Simulation summary

[HLE17] monoclinic ordered La2Se1.5S1.5 [Pm, monoclinic], (1,1) superlattice: hole conductivity effective mass (directional harmonic mean) = 1.106 m₀, median optical transition energy = 4.638 eV
[r²SCAN] tetragonal HgBeGe2As4 [I-4, tetragonal]: calculated band gap = 0.42 eV
[HSE06] Mg3ZnSe4 [P-43m]: median optical transition energy = 7.088 eV
[MS0] orthorhombic SnHf6GeN2 [Amm2, orthorhombic], (1,1) superlattice (remark: doubtful: it includes the strain energy of another functional's geometry): formation enthalpy = -1.06 eV atom⁻¹
[r²SCAN] orthorhombic LaTeO [Cmce, orthorhombic]: N(E) within ~0.4 eV of EF = 0.159 states/eV per atom
[GGA-PBEsol] orthorhombic Sn2SrBaN4 [P222_1, orthorhombic], (2,2) superlattice: V/N = 17.5 Å³ per atom
[EAM (force field)] rhombohedral Cu6PtPdMg4 [R-3m, rhombohedral], (2,2) superlattice (remark: doubtful: it relaxed to a cell whose proportions differ from the given one's by over 8%): V/N = 15.6 Å³ per atom
[r²SCAN] TiO2-II [Pbcn]: unit cell dimension a = 4.550 Å, unit cell dimension b = 5.515 Å, c = 4.909 Å, ρ = 4.306 g cm⁻³, average nearest-neighbor distance = 1.880 Å, mean bond length at the Ti site for 6-fold coordination = 1.973 Å; vs measured: a = 4.531, b = 5.501, c = 4.906 Å (powder, on the paper's own axes), density = 4.39 g/cm³ (srilankite)
[r²SCAN] tetragonal ZrScN2 [P4/mmm, tetragonal]: formation enthalpy = -2.15 eV atom⁻¹
[vdW-DF2] tetragonal PtIrCo2Zr8 [P422, tetragonal], (1,1) superlattice (remark: doubtful: it includes the strain energy of another functional's geometry): formation enthalpy = -0.45 eV atom⁻¹
[r²SCAN] cubic CoRh3 [Pm-3m, cubic]: magnetic moment per atom = 1.00 μB per atom
[GGA-PBEsol] tetragonal AgCuPd4Fe2 [P4/mmm, tetragonal], (2,2) superlattice: magnetic moment per atom = 0.88 μB per atom
[RPA@PBEsol] TiCo2Rh [P4/mmm] (remark: doubtful: it includes the strain energy of another functional's geometry): formation enthalpy = -0.30 eV atom⁻¹
[SevenNet-0 (machine-learned potential)] orthorhombic ordered Ba0.5Ca0.5Ag2 [Pmmm, orthorhombic], (1,1) superlattice: formation enthalpy = -0.28 eV atom⁻¹
[r²SCAN] orthorhombic WVLa2N4 [Pmma, orthorhombic], (2,2) superlattice: formation enthalpy = -1.27 eV atom⁻¹
[TPSS] zinc-blende ScN [F-43m, cubic]: V/N = 14.7 Å³ per atom; vs measured: ScN (Fm-3m): volume = 11.39 Å³/atom (diffraction)